Calculated properties

NaCrSe₂ (P3̄m1, #164), at 4.5 GPa / PBEsol / average volume per atom 18.9 Å³ per atom; vs experimental value: NaCrSe2 (R-3m) at ambient pressure: volume = 20.50 Å³/atom (300 K, diffraction)
C₂₈H₁₀F₈Se₄ (P2₁/c, #14) / HSE06+D3 / average volume per atom 12.1 Å³ per atom
Ti3NbO8 (Cmmm) / MACE-MPA-0 (machine-learned potential) / VRH shear modulus G 62.20 GPa / VRH Young's modulus 170.8 GPa / Voigt-Reuss-Hill Poisson ratio ν_VRH 0.373 / longitudinal wave speed c_L in a polycrystal 7.756 km s⁻¹ / S-wave velocity of the polycrystalline material 3.487 km s⁻¹ / Θ_D (elastic) 546.0 K
half-Heusler NbIrGe / LDA / calculated direct band gap 1.078 eV
Sr3Lu4O9 (R3) / MACE-MPA-0 (machine-learned potential) / average volume per atom 15.5 Å³ per atom
Pd5Mn2Sb (I4/mmm) / PBEsol (remark: not the ground state) / K_0 165 GPa
CaTiAs₂O₈ (P3̄, #147) / r2SCAN / hole effective mass (harmonic mean over directions) 2.819 m0 / median energy of optical transitions 7.626 eV
SnGe (P6₃mc, #186) / PBEsol / average volume per atom 28.5 Å³ per atom
MnPd (P4/mmm, #123) / optB86b-vdW / N(E) within ~0.4 eV of E_F 0.531 states/eV per atom / largest local spin magnetic moment μ_spin 3.653 Bohr magnetons; vs experimental value: MnPd (CuAuI type, P4/mmm): ordered moment = 4.4 μB (for Mn, 298 K, neutron diffraction)
TiMoN (I4₁md, #109), +1% uniaxial strain along [110] / PBEsol / average volume per atom 11.8 Å³ per atom
Ge2Sb2Se5 (P-3m1), P-3m1 order with 43% unlike pairs / MACE-MPA-0 (machine-learned potential) (remark: doubtful: it includes the strain energy of another functional's geometry) / relative energy vs. the P3̄m1 ordering with 29% heteroatomic pairs 16.39 meV/atom
RhCoRu₂Ni₂ (Cm, #8), at 8 GPa / PBEsol / N(E) within ~0.4 eV of E_F 1.399 states/eV per atom / spin polarisation in the vicinity of the Fermi level -6.47 % / largest local spin magnetic moment μ_spin 1.264 Bohr magnetons
Li₂AlGaSe₄ (I4̄, #82) / r2SCAN0 / calculated bandgap 4.57 eV
K₃Rb₃H₄Br₂ (C2, #5) / PET-MAD-S 1.6 (machine-learned potential) / average volume per atom 30.2 Å³ per atom
Ba₂Al₂O₅ (Immm, #71) / MACE-MPA-0 (machine-learned potential) (remark: without LO-TO splitting) / highest Γ-point phonon frequency 1014 1/cm
hexagonal gadolinium oxide, +1.5% biaxial strain in the (10-10) plane, other dimensions held / r2SCAN / largest local spin magnetic moment μ_spin 6.753 Bohr magnetons / E(ε) − E(0) 5.387 meV/atom / mean biaxial stress (tension positive) 4.399 GPa